Calculated properties

HSE06 hybrid DFT run on PtTe2 (P-3m1), -1% biaxial strain in the (0001) plane finished: theoretical band gap Eg = 0.0 eV; vs measured: PtTe2 (1T monolayer, P-3m1): band gap 0.51 eV (monolayer, film, scanning tunneling spectroscopy)